Calculated properties

[PBE0@PBE] Na2 Nb1 O6 Ta1 (R3, #146), ε_biax = -0.75% in the (0001) plane: calculated smallest valence-to-conduction band gap at the same k-point = 6.993 eV
[PBEsol] Mg3 Mn1 O6 Zn2 (P3m1, #156) (remark: not the ground state): electronic DOS in a window of about ±0.4 eV centered on the Fermi energy = 0.044 states/eV per atom, electron spin polarization in an energy window around E_F = 61.50 %, max. atomic spin moment m_s = 3.814 μB
[LDA] ordered WSe0.75Te1.25 (Pm, #6), ε_biax = +1% in the (001) plane: electronic DOS in a window of about ±0.4 eV centered on the Fermi energy = 0.278 states/eV per atom
[PBE+U] Cr1 Mg2 Mn2 O8 (Pmn21, #31): average volume per atom = 11 Å3/atom
[PBE+D3(BJ)] Au1 I1 P1 Sb1 (Pmc21, #26), under an applied pressure of 4 GPa: cell parameter a = 4.054 Å, b-axis lattice constant = 4.986 Å, lattice constant c = 9.117 Å, calculated density = 8.589 g/cc, average nearest-neighbor distance = 2.623 Å, d_min(Au–first shell) = 2.471 Å
[r2SCAN] PtGe3Se3Te (P4/mmm), -1% uniaxial strain along [110]: mean transverse strain ε_trans = 0.322 %
[vdW-DF] hcp Ag (P63/mmc): electronic DOS in a window of about ±0.2 eV centered on the Fermi energy = 0.279 states/eV per atom, Fermi-surface average of v_F = 14.21 10⁵ m/s
[GFN1-xTB (tight binding)] Ga3PAs2 (P3m1), +1.5% biaxial strain in the (0001) plane: average volume per atom = 24 Å3/atom
[PBE] As1 Ca1 Cd1 I1 (Pmm2, #25), using the CaMgAsI cell parameters (remark: doubtful): direction-averaged hole mass m_h (harmonic mean) = 1.735 m₀
[r2SCAN] S1 Se1 Ti1 (P3m1, #156): electronic DOS in a window of about ±0.2 eV centered on the Fermi energy = 0.177 states/eV per atom, Fermi-surface average of v_F = 3.554 10⁵ m/s
[r2SCAN] aluminum chloride, sheet, in-plane strain: +1%, biaxial: calculated smallest valence-to-conduction band gap at the same k-point = 6.356 eV
[LDA] strontium oxide (P63/mmc, #194), initial structure: wurtzite: total energy with respect to the NaCl-type structure = 94.24 meV per atom
[PBEsol] ordered Mg0.2Hg0.8Se (I-4m2, #119): G_Hill = 14.17 GPa, E_VRH = 38.85 GPa, elastic stiffness coefficient c11 = 75.64 GPa, elastic stiffness coefficient c12 = 32.31 GPa, elastic stiffness coefficient c13 = 44.94 GPa, elastic stiffness coefficient c33 = 58.18 GPa
[rigid-ion Morse (force field)] ordered Mg0.5Zn0.5O (P-6m2, #187), ε_biax = -2.25% in the (10-10) plane: average volume per atom = 11 Å3/atom
[PBEsol] Co2 Ni1 Ru2 Si10 (Cm, #8), ε_biax = +2% in the (001) plane: largest Co–ligand distance in the first coordination shell = 2.367 Å, lattice strain Δd/d_0 of the (001) planes = -2.836 %
[PBEsol] As3 In6 P2 Sb1 (P3m1, #156): average volume per atom = 23 Å3/atom
[r2SCAN] Pb2Se2VO8Cl (P21), at 4 GPa: average volume per atom = 15 Å3/atom [measured: Pb2Se2VO8Cl (P21) at ambient pressure: volume = 15.75 Å³/atom (293 K, diffraction)]
[HSE06] chromium(II) iodide (P21, #4): magnetic moment = 0.0 Bohr magnetons per atom
[PBE+D3(BJ)] S2 Se1 Te1 V2 (P3m1, #156): calculated density = 5.397 g/cc, average nearest-neighbor distance = 2.419 Å, cell parameter a = 3.294 Å, lattice constant c = 12.20 Å, average V-site bond length (6 nearest neighbors) = 2.464 Å
[PBEsol] Cd1 In2 Sb4 Sn1 (Cm, #8), ε_biax = -0.75% in the (001) plane (remark: doubtful): electronic DOS in a window of about ±0.2 eV centered on the Fermi energy = 0.049 states/eV per atom
[PBE] Al2 Ca1 Si2 (P-3m1, #164), using the SrAl2Si2 cell parameters: electronic DOS in a window of about ±0.2 eV centered on the Fermi energy = 0.110 states/eV per atom
[r2SCAN] half-Heusler ScNiBi (F-43m, #216): G_Hill = 60.12 GPa, E_VRH = 149.8 GPa, elastic stiffness coefficient c11 = 185.8 GPa, elastic stiffness coefficient c12 = 54.62 GPa, elastic stiffness coefficient c44 = 56.72 GPa
[PBE] indium monoselenide, sheet: calculated band gap E_g = 1.7 eV
[PET-MAD-S 1.6 (machine-learned potential)] gamma-Nb4N3 (I4/mmm), +3.6% shear strain between [110] and [001]: strain energy = 2.033 meV per atom, τ = 2.047 GPa